Simulation summary

Crystal & Symmetry & Case & Functional & Remark & Volume [Å³ per atom] & experiment \\
\hline
In4Sb3P & P-43m & [110] axis strained uniaxially by -1.5% & MACE-MPA-0+D3(BJ) (machine-learned potential) & - & 32 & - \\
rock-salt RbBr & Fm-3m & +1% biaxial strain in the (001) plane & SevenNet-l3i5 (machine-learned potential) & - & 44 & unstrained RbBr (Fm-3m): volume 40.65 Å³/atom (diffraction) \\
hcp zinc metal & - & - & PET-OMat-S (machine-learned potential) & doubtful: it relaxed to a cell whose proportions differ from the given one's by over 8% & 15 & volume 15.21 Å³/atom (diffraction) \\
Cu2SSe & P3m1 & -1% biaxial strain in the (100) plane & GGA-PBEsol & - & 17 & - \\
zinc blende gallium(III) antimonide & F-43m & [111] axis strained uniaxially by +1% & GGA-PBEsol & - & 29 & - \\
Cu2SrSb2 & P4/nmm & - & r²SCAN & - & 22 & - \\
SnSiO4 & C2 & (010) in-plane biaxial strain of -1.2% & GGA-PBE & - & 18 & - \\
Ti2ZrPb3O9 & Cmmm & - & MACE-MPA-0 (machine-learned potential) & - & 13 & - \\
PtCoFe6 & P4/mmm & - & PET-OMat-S (machine-learned potential) & - & 12 & - \\
VWS3Se & P3m1 & [11-20] axis strained uniaxially by +1% & PBE+D3(BJ) & - & 18 & - \\
silicon(IV) selenide & Ibam & (100) in-plane biaxial strain of +1.5% & PBE+D3(BJ) & - & 28 & unstrained SiSe2 (Ibam): volume 28.28 Å³/atom (diffraction) \\
ZnMgO2 & Pmn2_1 & [001] axis strained uniaxially by +1.5% & GGA-PBE & - & 12 & - \\
WCaO3 & Pm-3m & pressurized to 4 GPa & PET-OMat-S (machine-learned potential) & - & 13 & - \\
HfCl4 & P2/c & -0.5% uniaxial strain along [001] & PET-OMAD-S+D3(BJ) (machine-learned potential) & - & 25 & unstrained HfCl4 (P2/c): volume 27.35 Å³/atom (diffraction) \\
TiHfSr2O6 & Pmm2 & - & r²SCAN & - & 13 & - \\
romarchite (tin(II) oxide) & - & (001) in-plane biaxial strain of -1% & vdW-DF & doubtful: it relaxed to a cell whose proportions differ from the given one's by over 8% & 21 & unstrained SnO (P4/nmm): volume 18.13 Å³/atom (296 K, diffraction) \\
PbNiCu2S4 & I-4 & [001] axis strained uniaxially by -0.8% & revTPSS & - & 20 & - \\
MoW3S4Se4 & P-6m2 & - & GFN1-xTB (tight binding) & - & 18 & - \\
SnSSe & P6_3mc & - & LDA & - & 22 & - \\
Ge8Si7C & Cm & pressurized to 6 GPa & MACE-MPA-0 (machine-learned potential) & - & 19 & - \\
Al2Ga4N5P & P3m1 & - & r²SCAN & - & 12 & - \\
VW3 & Cmmm & +0.8% biaxial strain in the (010) plane & r²SCAN & - & 15 & - \\
SnPF & P-6m2 & - & GGA-PBEsol & - & 16 & - \\
Cr2CoGa & Fm-3m & - & GGA-PBE & - & 13 & - \\
Nb5TaC5 & Cm & - & PET-OMat-S (machine-learned potential) & - & 12 & - \\
Sn2AuNi & P-3m1 & - & PET-OMat-S (machine-learned potential) & - & 20 & - \\
ZnCdS2 & R3m & - & PET-MAD-S 1.6+D3(BJ) (machine-learned potential) & - & 22 & - \\
SnCdGe2O7 & C2 & (001) in-plane biaxial strain of -0.8% & MACE-MPA-0+D3(BJ) (machine-learned potential) & - & 13 & - \\
ScBSe3 & I-4m2 & (001) in-plane biaxial strain of -1.5% & PET-MAD-S 1.6 (machine-learned potential) & - & 20 & - \\
silver indium ditelluride & P4/mmm & - & GGA-PBEsol & - & 26 & AgInTe2 (I-42d): volume 33.02 Å³/atom (diffraction) \\
Mo2Se3Te & P-6m2 & P3m1 order with 15% unlike pairs & SevenNet-0+D3(BJ) (machine-learned potential) & - & 21 & - \\
indium metal & I4/mmm & - & PET-OMat-S (machine-learned potential) & - & 28 & volume 25.49 Å³/atom (diffraction) \\